DFT results

When SrCaVO4 (space group I4mm) (sheared by +1.5% between the [110] and [001] axes) is calculated with DFT (LDA), the mean distance to the nearest neighbour is 2.018 Å, the shortest distance from Sr to its first shell of neighbours is 2.340 Å and the longest distance from Sr to its first shell of neighbours is 2.631 Å.
When CuI (space group R3m) is calculated with GFN1-xTB (tight binding), the volume is 29.7 Å³ per atom. Measurements on CuI (F-43m) find a volume of 29.08 Å³/atom (diffraction).
We ran SevenNet-l3i5 (machine-learned potential) on kieserite-type MgH2SeO5 and found that its lowest optical phonon at the zone centre (negative if imaginary) is 64.60 cm⁻¹.
We ran DFT (LDA) on LiRhSc2 (space group Fm-3m) and found that its volume is 16.4 Å³ per atom.
We ran PET-MAD-S 1.6 (machine-learned potential) on YGa2AlN4 (space group Pm) and found that its shear modulus (Hill average) is 68.71 GPa and its Young's modulus (Hill average) is 181.1 GPa.
When SnZnO2 (space group R3m) is calculated with DFT-r2SCAN (remark: doubtful: it includes the strain energy of another functional's geometry), the energy of formation is -1.21 eV per atom.
When B19 TiPd (space group Pmma) (+3% uniaxial deformation along [010]) is calculated with PET-MAD-S 1.6 (machine-learned potential) (remark: without LO-TO splitting), the top optical phonon is 239 cm⁻¹.
When Cr4MoN5 (space group R-3m) is calculated with DFT-PBEsol (remark: doubtful: it includes the strain energy of another functional's geometry), the energy of formation is -0.67 eV per atom.
When Ba2RuNbO6 (space group P4/mmm) (+1% uniaxial deformation along [110]) is calculated with WC, the net moment is 0.10 μB per atom.
We ran PET-OMat-S (machine-learned potential) on Ga5C3N (space group P63mc) and found that its energy of formation is 0.32 eV per atom.
We ran PBE+U on Ag2TaNbO6 (space group R3) and found that its theoretical smallest direct gap is 2.072 eV.
We ran LAK on AuInSe2 (space group P3m1) and found that its density of states within about 0.2 eV of the Fermi level is 0.158 states/eV per atom and its mean Fermi velocity is 3.926 10⁵ m/s.
We ran DFT-PBEsol on TiSi3O8 (space group Cmmm) (keeping the SnSi3O8 lattice) and found that its mean distance to the nearest neighbour is 1.819 Å and its mean distance from the Ti site to its 6 nearest neighbours is 1.951 Å.
We ran DFT-r2SCAN on rock-salt cadmium sulfide (remark: doubtful: it includes the strain energy of another functional's geometry) and found that its energy relative to the wurtzite structure is 86.47 meV/atom.
When MoSiC2 (space group P3m1) (P3m1 order with 38% unlike pairs) is calculated with DFT-PBEsol (remark: doubtful: it includes the strain energy of another functional's geometry), the energy of formation is 0.24 eV per atom.
When Cd2TeSe (space group P-4m2) (-3% equibiaxial strain in (001)) is calculated with PW91, the energy relative to the unstrained cell is 7.923 meV/atom and the mean in-plane stress, positive in tension is -1.330 GPa.
When Li2ZrTeO6 (space group R3) is calculated with DFT-HSE06, the theoretical smallest direct gap is 4.758 eV.
When BaCo2SbAsO8 (space group R3) is calculated with DFT-r2SCAN, the net moment is 0.46 μB per atom.
When a nanosheet of MnSiS3 (keeping the ZnSiS3 lattice) is calculated with rev-vdW-DF2 (remark: doubtful), the work function is 5.04 eV.
When Rb3As5O9 (space group P31m) is calculated with DFT-r2SCAN, the hole mass (harmonic mean over directions) is 2.059 m_e, the shear modulus (Hill average) is 7.25 GPa, the Young's modulus (Hill average) is 18.93 GPa, the elastic constant C11 is 33.07 GPa and the elastic constant C12 is 11.54 GPa.
When Mn2CrAs2O9 (space group Iba2) is calculated with DFT-r2SCAN, the net moment is 0.00 μB per atom.
When Mg3CdO4 (space group P2/m) is calculated with DFT-PBE, the elastic Debye temperature is 621.5 K and the hole mass (harmonic mean over directions) is 1.143 m_e.
We ran DFT-PBEsol on HfTi5C2N2 (space group C2) and found that its energy of formation is -1.18 eV per atom.
When 3R-molybdenum disulfide (space group R3m) is calculated with DFT-PBEsol, the mean electron mass is 0.60 electron masses. Experiment gives MoS2 (P63/mmc) an electron mass of 0.85 m_e (approximate, electron-doped surface layer, density of order 1e13 cm-2, ARPES).
When FeCoPt2 (space group Fm-3m) is calculated with PW91 (remark: not the ground state), the density of states within about 0.2 eV of the Fermi level is 1.363 states/eV per atom, the mean Fermi velocity is 2.595 10⁵ m/s, the spin polarisation near the Fermi level is -79.97 % and the largest spin moment on one atom is 2.933 μB.
We ran DFT (LDA) on Ti2TaNbSe8 (space group C2/m) and found that its energy of formation is -0.87 eV per atom.
When Ga6AsSb5 (space group Cm) is calculated with DFT-r2SCAN, the energy of formation is -0.25 eV per atom.
When Cd5Al3 (space group Amm2) is calculated with PET-OMat-S (machine-learned potential) (remark: without LO-TO splitting), the top optical phonon is 273 cm⁻¹.
When Sc4Se3Te3 (space group C2/m) is calculated with rev-vdW-DF2, the theoretical smallest direct gap is 0.430 eV.
We ran PBE+D3(BJ) on V2Sn3S8Se2 (space group P3m1) (-1.5% equibiaxial strain in (0001)) and found that its strain normal to the (0001) plane is 1.630 %.
When β-germanium telluride (-1.5% equibiaxial strain in (001)) is calculated with DFT-PBE, the mean in-plane stress, positive in tension is -2.354 GPa.
When IrPt (space group P-3m1) is calculated with MACE-MPA-0 (machine-learned potential), the volume is 15.1 Å³ per atom.